Computed values

Calculations on wurtzite SiGe (+2.4% (0001) biaxial strain) with HSE yield a calculated E$_g$ (direct) of 0.693 eV. With r²SCAN, we obtain for Ba$_2$ZnSeO$_6$ (space group Fm-3m) (-1.2% (001) biaxial strain) a calculated E$_g$ (direct) of 0.152 eV. With AM05, we obtain for AgAlO$_2$ (space group P6$_3$/mmc) (+1.5% (11-20) biaxial strain) a calculated E$_g$ (direct) of 2.224 eV. Calculations on ScInN$_2$ (space group I4$_1$/amd) (at a pressure of 7.5 GPa) with HSE yield a calculated E$_g$ (direct) of 3.092 eV. With r2SCAN+rVV10, we obtain for Cu$_2$HgSiSeTe$_3$ (space group Cm) (remark: doubtful: the gap is so narrow that the bands may be crossed or inverted) a calculated E$_g$ (direct) of 0.223 eV. Calculations on 2H-GaP (+1.5% (10-10) biaxial strain) with r²SCAN yield a calculated E$_g$ (direct) of 1.700 eV. In the lab, GaP (P63mc) shows a band gap of 2.19 eV (nanostructure, film, 10 K, photoluminescence excitation). Calculations on NaBiTi$_2$O$_6$ (space group Imm2) with HSE (remark: doubtful: this method may have relaxed the cell to another structure than the given one) yield a calculated E$_g$ (direct) of 4.228 eV. When NaBiTi2O6 (alloy, R3c) is measured, the band gap is 3.26 eV (diffuse reflectance). Calculations on Li2GeSe3 (space group Imm2) with LDA yield a calculated E$_g$ (direct) of 0.630 eV. Calculations on 10H-ZnS (-1.6% (0001) biaxial strain) with HSEsol yield a calculated E$_g$ (direct) of 3.280 eV. As measured, unstrained ZnS (β, F-43m) has a band gap of 3.6 eV (0 K). With DD-RSH-CAM, we obtain for Ca$_2$HgF$_6$ (space group Immm) (-1.2% (001) biaxial strain) a calculated E$_g$ (direct) of 8.585 eV. With HSE, we obtain for Cd$_4$Zn$_4$S$_5$Se$_3$ (space group P3m1) (constrained to the Mg$_4$Zn$_4$S$_5$Se$_3$ lattice) a calculated E$_g$ (direct) of 1.740 eV. With WC, we obtain for CsK2Br3 (space group Immm) (at 6 GPa) a calculated E$_g$ (direct) of 4.592 eV. With HSE06+D3, we obtain for α-HgS ([0001], [1-100] shear strain component = +1.5%) a calculated E$_g$ (direct) of 2.599 eV, a ΔE vs. the undeformed cell of 0.258 meV atom⁻¹ and a tangential stress of 0.219 GPa. In experiments on unstrained HgS (α (cinnabar, hexagonal), P3121), the band gap is 2.0 eV. With HISS, we obtain for SrTiSi$_2$O$_7$ (space group Cmcm) (+1.5% axial strain in the [001] direction) a calculated E$_g$ (direct) of 6.918 eV, a ΔE vs. the undeformed cell of 2.367 meV atom⁻¹ and a uniaxial tensile stress (negative in compression) of 4.097 GPa. Calculations on AgAlS$_2$ (space group R3m) with v2-sregTM yield a calculated E$_g$ (direct) of 2.018 eV. As measured, AgAlS2 (I-42d) has a band gap of 3.19 eV (the energy of the direct band-edge exciton, at 300 K, by thermoreflectance spectroscopy, on a single crystal). Calculations on SnZrCl$_6$ (space group R-3) (+0.8% axial strain in the [0001] direction) with DD-r2SCANH yield a calculated E$_g$ (direct) of 4.230 eV.